First-principles data

Al2RhRu (P4/mmm) by GGA-PBE -> ΔHf -0.87 eV/atom
HgTe (F-43m) by DFT-LDA -> ΔHf -0.17 eV/atom; vs experiment: formation enthalpy = -33.9 kJ/mol, or -0.176 eV/atom (298 K)
LuMg3Sc2 (P-3m1) by DFT-LDA -> ΔHf -0.02 eV/atom
Ag2CuRu (P3m1) by PET-OMat-S (machine-learned potential) -> ΔHf 0.27 eV/atom
HfWSi (P3m1) by GGA-PBEsol -> ΔHf 0.02 eV/atom
CdMgSe2 (P3m1) by MS2 -> ΔHf -0.97 eV/atom
TaTiW2 (Cmm2) by PBEsol+SOC (remark: doubtful: it includes the strain energy of another functional's geometry) -> ΔHf -0.01 eV/atom
AgCuIrRu (P4mm) by PET-OMat-S (machine-learned potential) -> ΔHf 0.16 eV/atom
L10 AuCu (P4/mmm) by MS2 (remark: doubtful: it includes the strain energy of another functional's geometry) -> ΔHf -0.07 eV/atom; vs experiment: formation enthalpy = -18 kJ/mol (at 320 K, by liquid tin solution calorimetry)
AlNaSi (P4/nmm) by r²SCAN -> ΔHf -0.15 eV/atom
ScAlP2 (P-4m2) by GGA-PBEsol -> ΔHf -0.67 eV/atom
TiSiC2 (R3m) by GGA-PBEsol -> ΔHf -0.07 eV/atom
LaPd (Cmcm) by PET-OMAD-S (machine-learned potential) (remark: doubtful: it relaxed to a cell whose proportions differ from the given one's by over 8%) -> ΔHf -0.86 eV/atom; vs experiment: formation enthalpy = -150 kJ/mol (298 K, high temperature calorimetry)
Sc4CuAu3 (Im-3m) by r²SCAN -> ΔHf -0.73 eV/atom
CaTl3 (Pm-3m) by PET-OMAD-S (machine-learned potential) -> ΔHf -0.29 eV/atom
VSe (vanadium monoselenide) (P63/mmc) by GGA-PBE (remark: not the ground state) -> ΔHf -0.50 eV/atom